| Compound | Space group | System | Method | V/N [A^3/atom] | observed |
|---|---|---|---|---|---|
| Sr$_{2}$Cu$_{0.5}$Pd$_{0.5}$O$_{3}$ | Immm, No. 71 | statistically disordered mixed crystal | r²SCAN | 14.8 | - |
| α-TiO | C2/m | - | r²SCAN | 10.7 | volume 10.80 Å³/atom (diffraction) |
| PuGa$_{2}$ | P6/mmm, No. 191 | - | r²SCAN | 20.3 | - |
| V$_{0.278}$Nb$_{0.722}$Si$_{2}$ | P6$_{2}$22, No. 180 | statistically disordered mixed crystal | r²SCAN | 14.0 | - |
| TaRhTe$_{4}$ | Pmn2$_{1}$, No. 31 | - | r2SCAN+rVV10 | 26.6 | - |
| pentlandite-type Co$_{8}$RhS$_{8}$ | - | - | r²SCAN | 14.0 | - |
| Mn$_{0.5}$V$_{0.5}$O$_{2}$ | P4$_{2}$/mnm, No. 136 | statistically disordered mixed crystal | r2SCAN+U | 9.5 | - |
| BaCaCuAl | R3m | - | r2SCAN+rVV10 | 32.7 | - |
| BaGa$_{2}$Ge$_{2}$O$_{8}$ | P2$_{1}$/c, No. 14 | - | r²SCAN | 15.8 | volume 15.61 Å³/atom (diffraction) |
| Cr$_{0.5}$W$_{0.5}$ | Im$\bar{3}$m, No. 229 | statistically disordered mixed crystal | r²SCAN | 14.3 | - |
| monoclinic RhBi$_{2}$ | - | - | r²SCAN | 24.8 | volume 24.14 Å³/atom (diffraction) |
| CdS$_{0.371}$Se$_{0.629}$ | F$\bar{4}$3m, No. 216 | statistically disordered mixed crystal | r2SCAN+rVV10 | 27.1 | - |
| CaRh$_{0.5}$Cu$_{1.5}$Si$_{2}$ | I4/mmm, No. 139 | statistically disordered mixed crystal | r²SCAN | 16.2 | - |
| Ti$_{0.75}$V$_{0.25}$N | Fm$\bar{3}$m, No. 225 | statistically disordered mixed crystal | r²SCAN | 9.4 | - |
| Y0.65Sc0.35VO4 | I41/a | random alloy | r²SCAN | 11.3 | - |
| beta-Y$_{2}$Si$_{2}$O$_{7}$ | - | - | r²SCAN | 13.0 | volume 12.92 Å³/atom (280 K, diffraction) |
| kesterite Cu$_{2}$ZnGeTe$_{4}$ | - | - | r2SCAN+rVV10 | 26.8 | - |
| stannite-type Cu$_{2}$CdSnTe$_{4}$ | - | - | r2SCAN+rVV10 | 29.7 | - |
| Zr$_{0.119}$Sn$_{0.881}$O$_{2}$ | P4$_{2}$/mnm, No. 136 | statistically disordered mixed crystal | r²SCAN | 12.2 | - |
| baddeleyite-type TaON | - | - | r²SCAN | 10.7 | volume 10.76 Å³/atom (diffraction) |
| Mo$_{0.5}$Fe$_{0.5}$ | Im$\bar{3}$m, No. 229 | statistically disordered mixed crystal | r²SCAN | 13.8 | - |
| MgCd3S4 | P-43m | - | r2SCAN+rVV10 | 24.4 | - |
| Ge0.5Sn0.5S | Pnma | random alloy | r2SCAN+rVV10 | 22.9 | - |
| rutile TaO2 | P42/mnm | - | r²SCAN | 11.7 | TaO2 (I41/a): volume 11.31 Å³/atom (diffraction) |